{"compound": "RhPd3Ge4", "space_group": "Pm", "method": "r2SCAN meta-GGA", "lattice parameter a [Å]": 5.730, "unit cell dimension b [Å]": 3.511, "c-axis lattice parameter [Å]": 6.293}
{"compound": "La₂PdZn", "space_group": "P2₁/m, No. 11", "method": "r2SCAN meta-GGA", "lattice parameter a [Å]": 6.120, "unit cell dimension b [Å]": 4.708, "c-axis lattice parameter [Å]": 8.010}
{"compound": "Pd₄Au₃In₂", "space_group": "C2/m, No. 12", "method": "r2SCAN meta-GGA", "lattice parameter a [Å]": 8.489, "unit cell dimension b [Å]": 4.228, "c-axis lattice parameter [Å]": 8.576, "ρ_calc [g/cm^3]": 13.67, "nearest-neighbor distance averaged over all atoms [Å]": 2.776, "conventional-cell β [°]": 100.4}
{"compound": "Co₂Ni₂Cu₃", "space_group": "Cm, No. 8", "method": "DFT (PBEsol)", "lattice parameter a [Å]": 4.282, "unit cell dimension b [Å]": 2.471, "c-axis lattice parameter [Å]": 14.31, "ρ_calc [g/cm^3]": 9.390, "nearest-neighbor distance averaged over all atoms [Å]": 2.438, "mean interatomic distance between copper and its 12 nearest neighbouring atoms [Å]": 2.493}
{"compound": "LaHCl2", "space_group": "P63/mmc", "method": "r2SCAN+D3(BJ)", "lattice parameter a [Å]": 4.035, "c-axis lattice parameter [Å]": 12.90}
{"compound": "L12 Fe₃Ga", "measured": "a = 3.701 Å (diffraction)", "method": "DFT (PBEsol)", "lattice parameter a [Å]": 3.598}
{"compound": "NbOI₃", "space_group": "C2, No. 5", "measured": "a = 14.624, b = 3.991, c = 12.602 Å (X-ray diffraction, on the paper's own axes)", "method": "r2SCAN+rVV10", "lattice parameter a [Å]": 14.59, "unit cell dimension b [Å]": 3.928, "c-axis lattice parameter [Å]": 12.61}
{"compound": "SnGeSi2O8", "space_group": "P2", "method": "HSE06 hybrid DFT", "lattice parameter a [Å]": 4.315, "unit cell dimension b [Å]": 5.260, "c-axis lattice parameter [Å]": 4.746}
{"compound": "Pt₂AuSn₆", "space_group": "P3̄1m, No. 162", "method": "r2SCAN meta-GGA", "lattice parameter a [Å]": 6.731, "c-axis lattice parameter [Å]": 5.746, "ρ_calc [g/cm^3]": 9.569, "nearest-neighbor distance averaged over all atoms [Å]": 2.686, "minimum nearest-neighbour distance [Å]": 2.671}
{"compound": "wolframite-type InVO₄", "system": "indium-site selenium, 1 in every 8 substituted", "method": "r2SCAN meta-GGA", "lattice parameter a [Å]": 4.712, "unit cell dimension b [Å]": 5.709, "c-axis lattice parameter [Å]": 4.974, "average distance from the dopant site to its 6 nearest neighbors [Å]": 2.195, "atomic volume change ΔΩ/Ω0 [%]": 1.515}
{"compound": "HgMg₂CdTe₄", "space_group": "Cm, No. 8", "method": "DFT (PBEsol)", "lattice parameter a [Å]": 7.939, "unit cell dimension b [Å]": 4.593, "c-axis lattice parameter [Å]": 15.11, "ρ_calc [g/cm^3]": 5.341, "nearest-neighbor distance averaged over all atoms [Å]": 2.796, "mean interatomic distance between cadmium and its 4 nearest neighbouring atoms [Å]": 2.815}
{"compound": "TiPdP", "space_group": "Pnma", "method": "DFT (PBEsol)", "lattice parameter a [Å]": 6.233, "unit cell dimension b [Å]": 3.687, "c-axis lattice parameter [Å]": 7.287, "ρ_calc [g/cm^3]": 7.347, "nearest-neighbor distance averaged over all atoms [Å]": 2.421, "minimum nearest-neighbour distance [Å]": 2.347}
{"compound": "MgHf₂C", "space_group": "R3m, No. 160", "system": "carbon-site boron, 1 in every 7 substituted", "method": "r2SCAN meta-GGA", "lattice parameter a [Å]": 3.291, "c-axis lattice parameter [Å]": 23.58, "average distance from the dopant site to its 6 nearest neighbors [Å]": 2.306, "atomic volume change ΔΩ/Ω0 [%]": 1.088}
{"compound": "K₂NbCl₆", "space_group": "P4/mnc, No. 128", "method": "r2SCAN meta-GGA", "lattice parameter a [Å]": 6.913, "c-axis lattice parameter [Å]": 10.23}
{"compound": "Pt4InP", "space_group": "P4/mmm", "method": "r2SCAN meta-GGA", "lattice parameter a [Å]": 3.890, "c-axis lattice parameter [Å]": 6.930}
{"compound": "Ga₇Al₃", "space_group": "P1̄, No. 2", "method": "r2SCAN meta-GGA", "lattice parameter a [Å]": 2.882, "unit cell dimension b [Å]": 5.708, "c-axis lattice parameter [Å]": 10.54}
{"compound": "Y₂C₃N₆", "space_group": "C2/m, No. 12", "system": "nitrogen-site selenium (site 3 of 3), 1 in every 18 substituted", "method": "HSE06 hybrid DFT", "lattice parameter a [Å]": 14.34, "unit cell dimension b [Å]": 3.954, "c-axis lattice parameter [Å]": 5.246, "average distance from the dopant site to its nearest neighbor [Å]": 1.801, "atomic volume change ΔΩ/Ω0 [%]": 5.295}
{"compound": "Ti₂Si₂MoC₅", "space_group": "P3m1, No. 156", "system": "titanium-site platinum (site 1 of 2), 1 in every 8 substituted", "method": "r2SCAN meta-GGA", "lattice parameter a [Å]": 3.178, "c-axis lattice parameter [Å]": 13.64, "average distance from the dopant site to its 4 nearest neighbors [Å]": 2.043, "atomic volume change ΔΩ/Ω0 [%]": -0.243}
{"compound": "MoIrCo2", "space_group": "P4/mmm", "method": "DFT (PBEsol)", "lattice parameter a [Å]": 3.686, "c-axis lattice parameter [Å]": 3.613}
{"compound": "Ti₂CoCu₃Al₂", "space_group": "Pm, No. 6", "method": "r2SCAN meta-GGA", "lattice parameter a [Å]": 5.673, "unit cell dimension b [Å]": 3.222, "c-axis lattice parameter [Å]": 5.855}
{"compound": "GeSi₁₀C", "space_group": "P3m1, No. 156", "method": "r2SCAN meta-GGA", "lattice parameter a [Å]": 3.753, "c-axis lattice parameter [Å]": 18.44}
{"compound": "SrGaAlS₄", "space_group": "P4/nbm, No. 125", "system": "aluminum-site tin, 1 in every 4 substituted", "method": "r2SCAN meta-GGA", "lattice parameter a [Å]": 7.480, "c-axis lattice parameter [Å]": 6.051, "average distance from the dopant site to its 4 nearest neighbors [Å]": 2.542, "atomic volume change ΔΩ/Ω0 [%]": 1.577}
{"compound": "rutile GeO₂", "space_group": "P4₂/mnm, No. 136", "system": "germanium-site molybdenum, 1 in every 8 substituted", "method": "HSE06 hybrid DFT", "lattice parameter a [Å]": 4.440, "c-axis lattice parameter [Å]": 2.904, "average distance from the dopant site to its 6 nearest neighbors [Å]": 1.984, "atomic volume change ΔΩ/Ω0 [%]": 2.912}
{"compound": "GeS₂", "space_group": "I4̄2d, No. 122", "system": "germanium-site manganese, 1 in every 10 substituted", "method": "r2SCAN meta-GGA", "lattice parameter a [Å]": 5.658, "c-axis lattice parameter [Å]": 8.977, "average distance from the dopant site to its 4 nearest neighbors [Å]": 2.212, "atomic volume change ΔΩ/Ω0 [%]": -0.824}
{"compound": "IrAl₃", "space_group": "P6₃/mmc, No. 194", "system": "iridium-site hafnium, 12.5% Hf substitution", "method": "r2SCAN meta-GGA", "lattice parameter a [Å]": 4.302, "c-axis lattice parameter [Å]": 7.917, "average distance from the dopant site to its 11 nearest neighbors [Å]": 2.728, "atomic volume change ΔΩ/Ω0 [%]": 3.754}
{"compound": "orthorhombic La2CoO4", "space_group": "Cmce", "measured": "a = 5.488, b = 12.548, c = 5.49 Å (diffraction, on the paper's own axes)", "method": "r2SCAN meta-GGA", "lattice parameter a [Å]": 5.400, "unit cell dimension b [Å]": 12.75, "c-axis lattice parameter [Å]": 5.552}
{"compound": "PdNi₆", "space_group": "R3̄m, No. 166", "method": "DFT (PBEsol)", "lattice parameter a [Å]": 2.520, "c-axis lattice parameter [Å]": 42.47, "ρ_calc [g/cm^3]": 9.779, "nearest-neighbor distance averaged over all atoms [Å]": 2.449, "minimum nearest-neighbour distance [Å]": 2.433}
{"compound": "MoN", "space_group": "P3m1, No. 156", "system": "molybdenum-site lanthanum, 1 in every 18 substituted", "method": "r2SCAN meta-GGA", "lattice parameter a [Å]": 2.890, "c-axis lattice parameter [Å]": 2.914, "average distance from the dopant site to its 6 nearest neighbors [Å]": 2.407, "atomic volume change ΔΩ/Ω0 [%]": 4.609}
{"compound": "trirutile Ta₂VO₆", "system": "tantalum-site magnesium, 1 in every 8 substituted", "method": "r2SCAN meta-GGA", "remark": "not the ground state", "lattice parameter a [Å]": 4.707, "c-axis lattice parameter [Å]": 9.158, "average distance from the dopant site to its 6 nearest neighbors [Å]": 2.086, "atomic volume change ΔΩ/Ω0 [%]": -2.195}
{"compound": "Nb3In", "space_group": "Pm-3n", "system": "Sc substituting for Nb, 1 in 24", "method": "r2SCAN meta-GGA", "lattice parameter a [Å]": 5.322, "average distance from the dopant site to its 14 nearest neighbors [Å]": 3.134, "atomic volume change ΔΩ/Ω0 [%]": 0.854}
{"compound": "CuAl₆", "space_group": "I4/mmm, No. 139", "method": "r2SCAN meta-GGA", "lattice parameter a [Å]": 2.821, "c-axis lattice parameter [Å]": 26.57, "ρ_calc [g/cm^3]": 3.541, "nearest-neighbor distance averaged over all atoms [Å]": 2.715, "minimum nearest-neighbour distance [Å]": 2.591}
{"compound": "WSi₄C₅", "space_group": "R3m, No. 160", "system": "silicon-site tin (site 4 of 4), 1 in every 16 substituted", "method": "r2SCAN meta-GGA", "lattice parameter a [Å]": 3.113, "c-axis lattice parameter [Å]": 39.71, "average distance from the dopant site to its 4 nearest neighbors [Å]": 2.093, "atomic volume change ΔΩ/Ω0 [%]": 2.166}